{"formula": "TiSn2O6", "sg": "P42/mnm", "case": "F substituting for O (site 2 of 2), 1 in 24", "xc": "r2SCAN+D3(BJ)-ATM", "ΔE_sub [eV]": -0.09}
{"formula": "LaRhPdGa2", "sg": "P4/nmm", "case": "(100) surface, 4.3 Å film", "xc": "DFT-HSE06", "density of states within about 0.2 eV of the Fermi energy [states/eV per atom]": 0.306}
{"formula": "Ta3GeSi5", "sg": "No. 5", "xc": "DFT-PBEsol", "cell volume per atom [Å3/atom]": 14.6}
{"formula": "ordered PbS0.4Se0.6", "sg": "No. 12", "case": "Pb-site Al (next to 6 Se), sublattice concentration 1/15", "xc": "DFT-HSE06", "computed max. energy gap near EF [eV]": 0.948, "computed electronic gap between occupied and empty levels [eV]": 0.000}
{"formula": "tetragonal pentamolybdenum trisilicide", "sg": "No. 140", "xc": "HSE12", "density of states within about 0.4 eV of the Fermi energy [states/eV per atom]": 0.412}
{"formula": "SrYCuSe3 (strontium yttrium copper selenide)", "sg": "No. 11", "case": "(001) face, film thickness 8.7 Å", "xc": "DFT-r2SCAN", "computed energy band gap [eV]": 1.51}
{"formula": "ordered MoSe1.5Te0.5", "sg": "No. 6", "case": "Mo-site W (next to 2 Mo, 5 Se and 1 Te), sublattice concentration 1/8", "xc": "optB86b-vdW", "remark": "doubtful: it includes the strain energy of another functional's geometry", "ΔE_sub [eV]": 0.36}
{"formula": "β-magnesium molybdate", "xc": "DSH", "computed max. energy gap near EF [eV]": 7.338, "computed electronic gap between occupied and empty levels [eV]": 7.338, "experiment": "optical gap = 4.97 eV (the energy at which the edge's Urbach tails converge, from 100 to 500 K, by optical absorption, on a single crystal)"}